With r²SCAN, we obtain for Mn2CrTiS6 [C2] a computed band gap of 0.35 eV.
With HSEsol, we obtain for AlSi4C4N [P3m1] a computed band gap of 2.37 eV.
With HSE06, we obtain for Ag3F2 [I4/mmm] a computed band gap of 2.98 eV.
With r²SCAN, we obtain for CoVMoO6 [P-421m] a computed band gap of 0.25 eV.
With r2SCAN+U, we obtain for Bi2FeCrO6 [Pc] a computed band gap of 2.12 eV. Experimentally, Bi2FeCrO6 (phase not stated) has a band gap of 1.5 eV (solar cell absorber, gap depends on Fe/Cr ordering).
With r²SCAN, we obtain for PrAu5Zn [P42/mmc] (remark: 4f levels left out) a computed band gap of 0.00 eV.
With HSE06, we obtain for CaSbF7 [P42/m] a computed band gap of 6.45 eV.
Calculations on Cs2KSb [F-43m] with HSE06 yield a computed band gap of 1.58 eV.
Calculations on Cs2H17 [Pmm2] with HSE06 yield a computed band gap of 3.47 eV.
Calculations on BaU2O7 [I41/amd] with HSE06 yield a computed band gap of 4.02 eV.
Calculations on K2SnSe3 [P-1] with HSE06 yield a computed band gap of 2.63 eV.
With PBE, we obtain for alpha-BiB3O6 a computed band gap of 3.96 eV. When it is measured, the band gap is 4.55 eV (single crystal).